{"formula": "Co2Al3", "sg": "R-3m, #166", "xc": "PET-OMat-S (machine-learned potential)", "elastic tensor component C44 [GPa]": 56.51, "ν_VRH": 0.302, "aggregate compressional wave velocity VP [km s⁻¹]": 6.339, "polycrystalline transverse sound velocity [km s⁻¹]": 3.375, "elastic Debye temperature θD [K]": 476.0}
{"formula": "NbVCSi", "sg": "R3m, #160", "xc": "MACE-MPA-0 (machine-learned potential)", "elastic tensor component C44 [GPa]": 60.35, "ν_VRH": 0.334, "aggregate compressional wave velocity VP [km s⁻¹]": 6.708, "polycrystalline transverse sound velocity [km s⁻¹]": 3.352, "elastic Debye temperature θD [K]": 475.4}
{"formula": "Rh", "sg": "Fm-3m", "xc": "PBE", "elastic tensor component C44 [GPa]": 179.1, "ν_VRH": 0.255, "aggregate compressional wave velocity VP [km s⁻¹]": 6.107, "polycrystalline transverse sound velocity [km s⁻¹]": 3.504, "elastic Debye temperature θD [K]": 479.0, "lab value": "C44 = 184 GPa (single crystal), Poisson's ratio = 0.26 (polycrystal, 295 K), longitudinal speed of sound = 6.194 km/s (298 K), transverse speed of sound = 3470 m/s, Debye temperature = 478 K (from the low-temperature heat capacity, on a sample of 99.98% purity)"}
{"formula": "AlGa2P3", "sg": "I-4m2", "xc": "GFN1-xTB (tight binding)", "elastic tensor component C44 [GPa]": 49.94, "ν_VRH": 0.264, "empirical Vickers hardness estimate [GPa]": 5.853, "aggregate compressional wave velocity VP [km s⁻¹]": 6.096, "polycrystalline transverse sound velocity [km s⁻¹]": 3.454, "elastic Debye temperature θD [K]": 407.6}
{"formula": "GdHgPb", "sg": "P6_3/mmc, #194", "xc": "PET-OMat-S (machine-learned potential)", "elastic tensor component C44 [GPa]": 26.23, "ν_VRH": 0.406}
{"formula": "Pt2NCl", "sg": "P-4m2, #115", "xc": "PET-OMat-S (machine-learned potential)", "elastic tensor component C44 [GPa]": 11.31, "ν_VRH": 0.408, "aggregate compressional wave velocity VP [km s⁻¹]": 3.628, "polycrystalline transverse sound velocity [km s⁻¹]": 1.429, "elastic Debye temperature θD [K]": 192.3}
{"formula": "ordered CdSe0.5Te0.5", "sg": "P4/mmm, #123", "case": "at 1.5 GPa", "xc": "PET-OMat-S (machine-learned potential)", "elastic tensor component C44 [GPa]": 20.70, "ν_VRH": 0.303, "aggregate compressional wave velocity VP [km s⁻¹]": 3.656, "polycrystalline transverse sound velocity [km s⁻¹]": 1.944, "elastic Debye temperature θD [K]": 219.2}
{"formula": "NbNO5", "sg": "P4/nmm", "xc": "MACE-MPA-0 (machine-learned potential)", "elastic tensor component C44 [GPa]": 32.33, "ν_VRH": 0.318, "aggregate compressional wave velocity VP [km s⁻¹]": 6.961, "polycrystalline transverse sound velocity [km s⁻¹]": 3.597, "elastic Debye temperature θD [K]": 532.3}
{"formula": "Bi4Sn", "sg": "I4/mmm, #139", "xc": "PET-OMAD-S (machine-learned potential)", "elastic tensor component C44 [GPa]": 10.78}
{"formula": "ordered Ga0.5Al1.5Se3", "sg": "R-3, #148", "xc": "SevenNet-l3i5 (machine-learned potential)", "elastic tensor component C44 [GPa]": 14.09, "ν_VRH": 0.313, "aggregate compressional wave velocity VP [km s⁻¹]": 4.155, "polycrystalline transverse sound velocity [km s⁻¹]": 2.167, "elastic Debye temperature θD [K]": 256.9}
{"formula": "LiCuBr2", "sg": "P4/mmm", "xc": "SevenNet-l3i5 (machine-learned potential)", "elastic tensor component C44 [GPa]": 17.76}
{"formula": "InGa2Sb3", "sg": "P6_3mc, #186", "xc": "LDA", "elastic tensor component C44 [GPa]": 22.58, "ν_VRH": 0.276, "empirical Vickers hardness estimate [GPa]": 4.069, "aggregate compressional wave velocity VP [km s⁻¹]": 3.889, "polycrystalline transverse sound velocity [km s⁻¹]": 2.163, "elastic Debye temperature θD [K]": 231.4}
{"formula": "wurtzite CdSe", "xc": "MACE-MPA-0 (machine-learned potential)", "elastic tensor component C44 [GPa]": 11.23, "ν_VRH": 0.350, "aggregate compressional wave velocity VP [km s⁻¹]": 3.288, "polycrystalline transverse sound velocity [km s⁻¹]": 1.580, "elastic Debye temperature θD [K]": 169.6, "lab value": "C44 = 13.2 GPa, Poisson's ratio = 0.37, longitudinal speed of sound = 3.86 km/s (300 K), transverse speed of sound = 1540 m/s (hexagonal, class 6mm, piezoelectrically stiffened shear mode v4D), Debye temperature = 181 K"}
{"formula": "ordered Ga0.5Al0.5Sb", "sg": "P3m1, #156", "xc": "PET-MAD-S 1.6 (machine-learned potential)", "elastic tensor component C44 [GPa]": 23.72}
{"formula": "Hg2ZnSe3", "sg": "I-4m2, #119", "xc": "PBEsol", "remark": "doubtful", "elastic tensor component C44 [GPa]": 24.96, "ν_VRH": 0.361, "aggregate compressional wave velocity VP [km s⁻¹]": 3.269, "polycrystalline transverse sound velocity [km s⁻¹]": 1.524, "elastic Debye temperature θD [K]": 171.0}
{"formula": "LuPtBi", "sg": "P4_2/mmc, #131", "xc": "SevenNet-0 (machine-learned potential)", "elastic tensor component C44 [GPa]": 17.44, "ν_VRH": 0.395, "aggregate compressional wave velocity VP [km s⁻¹]": 3.102, "polycrystalline transverse sound velocity [km s⁻¹]": 1.294, "elastic Debye temperature θD [K]": 148.7, "lab value": "LuPtBi (cubic half-Heusler, F-43m): Debye temperature = 190 K (calorimetric, specific heat)"}
{"formula": "MgZrH6", "sg": "R-3m, #166", "xc": "PET-OMAD-S (machine-learned potential)", "elastic tensor component C44 [GPa]": 50.25, "ν_VRH": 0.244, "aggregate compressional wave velocity VP [km s⁻¹]": 6.815, "polycrystalline transverse sound velocity [km s⁻¹]": 3.966, "elastic Debye temperature θD [K]": 693.0}
{"formula": "ordered Hf0.5Zr0.5N", "sg": "P-6m2, #187", "xc": "PET-OMAD-S (machine-learned potential)", "elastic tensor component C44 [GPa]": 140.2, "ν_VRH": 0.239, "aggregate compressional wave velocity VP [km s⁻¹]": 6.369, "polycrystalline transverse sound velocity [km s⁻¹]": 3.731, "elastic Debye temperature θD [K]": 545.2}
{"formula": "RuNiAl4", "sg": "R-3m, #166", "xc": "PET-OMat-S (machine-learned potential)", "elastic tensor component C44 [GPa]": 36.24}
{"formula": "Ge2Si", "sg": "P3m1, #156", "xc": "PET-OMat-S (machine-learned potential)", "elastic tensor component C44 [GPa]": 43.86}
{"formula": "hexagonal-diamond Ge", "xc": "PBE", "elastic tensor component C44 [GPa]": 35.87, "ν_VRH": 0.206, "empirical Vickers hardness estimate [GPa]": 6.590, "aggregate compressional wave velocity VP [km s⁻¹]": 4.847, "polycrystalline transverse sound velocity [km s⁻¹]": 2.950, "elastic Debye temperature θD [K]": 336.1, "lab value": "Ge (Fd-3m): Poisson's ratio = 0.278 (close to -s12/s11, cube-axis value), longitudinal speed of sound = 5.41 km/s, transverse speed of sound = 3.26 km/s; Ge (diamond, Fd-3m): Knoop hardness = 780 kgf/mm² (300 K), Debye temperature = 360 K (mean value)"}
{"formula": "MgZn2S2Se", "sg": "P3m1, #156", "xc": "SevenNet-l3i5 (machine-learned potential)", "elastic tensor component C44 [GPa]": 16.32, "ν_VRH": 0.344, "aggregate compressional wave velocity VP [km s⁻¹]": 4.904, "polycrystalline transverse sound velocity [km s⁻¹]": 2.390, "elastic Debye temperature θD [K]": 284.0}
{"formula": "B2 AgSc", "sg": "Pm-3m, #221", "xc": "PBEsol", "elastic tensor component C44 [GPa]": 48.83, "ν_VRH": 0.325, "aggregate compressional wave velocity VP [km s⁻¹]": 4.622, "polycrystalline transverse sound velocity [km s⁻¹]": 2.354, "elastic Debye temperature θD [K]": 292.3}
{"formula": "Al5BAs6", "sg": "P3m1, #156", "xc": "PBEsol", "elastic tensor component C44 [GPa]": 32.62, "ν_VRH": 0.278, "empirical Vickers hardness estimate [GPa]": 6.010, "aggregate compressional wave velocity VP [km s⁻¹]": 5.802, "polycrystalline transverse sound velocity [km s⁻¹]": 3.216, "elastic Debye temperature θD [K]": 384.2}